| compound | symmetry | case | functional | remark | result | expt. |
|---|---|---|---|---|---|---|
| Mn2Hf2CSi2 | I4/mmm | spins ferromagnetic | PBEsol | - | average volume per atom 13.3 Å³ per atom | - |
| InSb3S2Te4 | Pm | +2% equibiaxial strain in (001) | rev-vdW-DF2 | - | strain energy 4.268 meV atom⁻¹; avg. in-plane stress (+ = tension) 1.126 GPa | - |
| AuNi2InSn4 | P-3m1 | - | MACE-MPA-0 (machine-learned potential) | - | C44 33.60 GPa; Poisson's ratio (Hill) 0.323; longitudinal sound velocity vl (polycrystalline) 3.624 km s⁻¹; polycrystalline shear wave velocity 1.852 km s⁻¹; Debye characteristic temperature from elastic data 222.2 K | - |
| WSe2 | P-6m2 | at 2 GPa | PET-OMAD-S+D3(BJ) (machine-learned potential) | - | average volume per atom 19.9 Å³ per atom | WSe2 (P63/mmc) at ambient pressure: volume = 20.15 Å³/atom (diffraction) |
| Sr3Au2Sn3Pb | P1 | P1 chemical order, 50% hetero-pairs | PBEsol | - | average volume per atom 28.3 Å³ per atom | - |
| Fe6Sc2N | P4/mmm | in the Fe6Ga2N lattice | LDA | - | calculated band gap 0.00 eV | - |
| VWB2 | Amm2 | - | WC | - | D(E) averaged from about 0.2 eV below to about 0.2 eV above EF 0.448 states/eV per atom; mean Fermi velocity ⟨vF⟩ 4.667 10⁵ m/s | - |
| zinc arsenide | R-3c | - | PBEsol | - | D(E) averaged from about 0.2 eV below to about 0.2 eV above EF 0.069 states/eV per atom | - |
| Hf4Rh4Sb3As | P-43m | - | r²SCAN | - | reciprocal of the direction-averaged inverse hole effective mass 0.324 m_e | - |
| scandium niobate | Cmmm | +0.8% [100] uniaxial strain | GW (G0W0 from r²SCAN) | - | calculated band gap 3.60 eV | unstrained ScNbO4 (monoclinic wolframite-type, P2/c): band gap = 4.8 eV (powder, UV-vis diffuse reflectance) |
| high-temperature La2WO6 | - | ε_biax = -2.25% in the (001) plane, all other strains zero | r²SCAN | - | lowest optical-branch frequency at the BZ center (negative for an imaginary mode) 32.05 cm⁻¹; average ε∞ 4.387; orientationally averaged refractive index in the long-wavelength limit 2.095 | - |
| Ti2AlC MAX phase | P63/mmc | -1% [1-100] uniaxial strain | r²SCAN | - | D(E) averaged from about 0.2 eV below to about 0.2 eV above EF 0.326 states/eV per atom; strain energy 1.335 meV atom⁻¹; uniaxial stress σ (positive in tension) -3.116 GPa | - |
| X2-Y2SiO5 | C2/c | +2% biaxial strain in the (001) plane, other dimensions held | PBEsol | doubtful | reciprocal of the direction-averaged inverse hole effective mass 1.899 m_e | - |
| SnWS2Se2 | C2/m | - | LDA | doubtful: it includes the strain energy of another functional's geometry | E_f -0.39 eV atom⁻¹ | - |
| CaYSe2 | P4/mmm | - | r²SCAN | - | average volume per atom 24.7 Å³ per atom | - |
| MnTaSe3 | P21/m | - | HISS | - | magnetic moment per atom 0.00 μ_B/atom | - |
| TbYIn2Al4 | P4/mmm | - | r²SCAN | - | average volume per atom 20.8 Å³ per atom | - |
| SnGe4SeTe4 | I4/mmm | - | r²SCAN | - | unit-cell edge length a 4.227 Å; lattice constant c 29.96 Å; density ρ 6.195 g/cm³; mean NN distance 2.954 Å | - |
| IrCo5Ni | Cmmm | - | HSE06 | - | D(E) averaged from about 0.4 eV below to about 0.4 eV above EF 0.420 states/eV per atom; near-EF spin polarization -38.42 %; maximum spin magnetic moment on a single atom 2.194 μB | - |
| 1T-tantalum(IV) sulfide | P-3m1 | - | BEEF-vdW | - | average volume per atom 21.1 Å³ per atom | TaS2 (Fmm2): volume = 35.06 Å³/atom (diffraction) |
| Ag2InGaO4 | P-31m | - | HSE06 | - | strong-absorption edge at α = 10 × 10⁴ cm⁻¹ 4.277 eV; optical reflectance for 589 nm light 14.69 %; 589 nm refractive index 2.243; optical extinction coefficient at a wavelength of 589 nm 0.001; 193 nm refractive index 1.621; optical extinction coefficient at a wavelength of 193 nm 1.359 | - |
| MgZrTe2 | P63/mmc | at a pressure of 1 GPa | PET-OMAD-S (machine-learned potential) | - | average volume per atom 24.1 Å³ per atom | - |
| HgCdZnSe3 | Imm2 | - | PBEsol | - | lowest optical-branch frequency at the BZ center (negative for an imaginary mode) 27.82 cm⁻¹ | - |
| niobium metal | - | - | LDA+SOC | - | D(E) averaged from about 0.2 eV below to about 0.2 eV above EF 1.586 states/eV per atom; mean Fermi velocity ⟨vF⟩ 5.413 10⁵ m/s | - |